DFT results

Formula, Symmetry, Case, Theory, Remark, Result, measured
cubic ZrO2, -, at 8 GPa, HSE06, -, calculated Eg (direct) 5.640 eV, "ZrO2 (monoclinic, P21/c) at ambient pressure: smallest direct gap 5.3 eV (electron energy loss spectroscopy)"
GeSi3, #5, -3% biaxial strain in the (001) plane, MACE-MPA-0 (machine-learned potential), -, total energy per atom referenced to zero strain 14.74 meV per atom; direction-averaged in-plane stress σip (positive for tension) -3.589 GPa, -
Sn5Si3, #156, at 2 GPa, PET-MAD-S 1.6 (machine-learned potential), -, volume per atom 28 Å^3/atom, -
MnCu3, #47, -, PBEsol, not the ground state, D(E) averaged from about 0.2 eV below to about 0.2 eV above EF 0.561 states/eV per atom; average Fermi velocity 4.620 10⁵ m/s; spin polarization around the Fermi energy -47.83 %; largest on-site spin moment 3.228 Bohr magnetons, -
Ni3SrO4, #167, -, PBE+U, -, volume per atom 12 Å^3/atom, -
V3Sb7, #229, -, r2SCAN, -, volume per atom 22 Å^3/atom, -
ScBiAu2O4, #164, -, r2SCAN, -, lattice constant a 3.440 angstrom; ρ_calc 9.255 g/cm3; average nearest-neighbour interatomic distance 2.089 angstrom; minimum first-shell coordination distance d_min of Sc 2.186 angstrom; largest Sc–ligand distance in the first coordination shell 2.186 angstrom, -
LuAuSn, P63mc, at 1.5 GPa, WC, -, volume per atom 22 Å^3/atom, LuAuSn (F-43m) at ambient pressure: volume 23.58 Å³/atom (diffraction)
TlYS2, R-3m, -, PBE, -, calculated Eg (direct) 2.522 eV, -
TiSrO3, #194, -1% uniaxial strain along [1-100], r2SCAN, -, "directional harmonic mean hole mass ⟨1/mh*⟩⁻¹ 1.574 m₀; total energy per atom referenced to zero strain 0.730 meV per atom; uniaxial stress (+ tensile, − compressive) -1.984 GPa", -
AlGaAsSb, #156, -2% biaxial strain in the (0001) plane, HSE06, -, calculated bandgap 1.0 eV, -
cubic Laves phase Pd2Ca, -, at 3 GPa, PBE, -, D(E) averaged from about 0.2 eV below to about 0.2 eV above EF 0.569 states/eV per atom, -
TiZrO4, #119, -, RPBE, -, volume per atom 13 Å^3/atom, -
Cu3Au-type CdPt3, -, -, PBE, -, average nearest-neighbour interatomic distance 2.857 angstrom; lattice constant a 4.041 angstrom; mean distance d_avg of the 12 nearest atoms from the Cd site 2.857 angstrom, "a = 3.977 Å (α', ordered Cu3Au type)"
InKS2, #166, +0.75% biaxial strain in the (0001) plane, PBEsol, -, directional harmonic mean hole mass ⟨1/mh*⟩⁻¹ 0.671 m₀; total energy per atom referenced to zero strain 0.801 meV per atom; direction-averaged in-plane stress σip (positive for tension) 0.773 GPa, -
Pt5La, #191, -, PBEsol, -, enthalpy of formation -0.7 eV/atom, -
SiGe7, #156, "-4.5% uniaxial strain along [0001], other dimensions held", PBEsol, without LO-TO splitting, top zone-centre optical mode 418 cm^-1, -
LuScSi2O7, C2, -, MACE-MPA-0 (machine-learned potential), -, lowest ω_opt(Γ) (< 0 if imaginary) 117.5 cm^-1, -
AlGa2InO6, #146, -, PBE, -, lattice constant a 5.118 angstrom; c lattice constant 13.75 angstrom; ρ_calc 6.024 g/cm3; average nearest-neighbour interatomic distance 1.949 angstrom; minimum first-shell coordination distance d_min of O 1.891 angstrom; largest O–ligand distance in the first coordination shell 2.139 angstrom, -
SiO2, P6322, +2.4% biaxial strain in the (0001) plane, Tersoff (force field), -, lowest ω_opt(Γ) (< 0 if imaginary) -190.1 cm^-1, -
Ru2WTi, #123, -, LDA, -, D(E) averaged from about 0.2 eV below to about 0.2 eV above EF 0.723 states/eV per atom; average Fermi velocity 4.520 10⁵ m/s, -
MoW3S8, Imm2, -1.2% uniaxial strain along [001], PBE+D3(BJ), -, calculated bandgap 0.9 eV, "Mo0.25W0.75S2 (alloy, P63/mmc): band gap 2.27 eV (1 layer, 300 K, scanning tunnelling spectroscopy)"
AlGa3In2N6, #8, +2.4% biaxial strain in the (100) plane, MACE-MPA-0+D3(BJ) (machine-learned potential), -, total energy per atom referenced to zero strain 11.59 meV per atom; direction-averaged in-plane stress σip (positive for tension) 5.949 GPa, -
CoMgO2, #8, +0.5% biaxial strain in the (100) plane, rigid-ion Morse (force field), -, total energy per atom referenced to zero strain 0.223 meV per atom; direction-averaged in-plane stress σip (positive for tension) 0.599 GPa, -
Mg4Pb4S7Se, #8, -1% biaxial strain in the (100) plane, WC, -, directional harmonic mean hole mass ⟨1/mh*⟩⁻¹ 0.356 m₀, -
SnPbS2, #166, -, PBE, -, ρ_calc 6.244 g/cm3; average nearest-neighbour interatomic distance 2.944 angstrom; lattice constant a 4.185 angstrom; c lattice constant 20.51 angstrom; mean distance d_avg of the 6 nearest atoms from the Sn site 2.928 angstrom, "SnPbS2 (teallite, Pnma): density 6.57 g/cm³ (calculated from X-ray cell)"
fcc Co, -, spins ferromagnetic, PBEsol, -, net magnetic moment μ 1.7 μB per atom, "Co (fcc, Fm-3m): saturation moment per atom 1.7 μB (bulk phase value)"
ZrTaNb2N4, P4/mmm, -, SevenNet-0 (machine-learned potential), -, single-crystal elastic constant C44 9.57 GPa; ν (Hill average) 0.422, -
Al2InBAs4, #160, -, LDA, -, enthalpy of formation -0.1 eV/atom, -
VO2, Fm-3m, -, TPSS, -, net magnetic moment μ 0.3 μB per atom, -
tetragonal SiS2, #122, +1.6% biaxial strain in the (001) plane, GW (G₀W₀@PBE), -, calculated bandgap 4.7 eV, -
chernovite-(Y) (YAsO4), -, -, MACE-MPA-0 (machine-learned potential), -, enthalpy of formation -2.5 eV/atom, -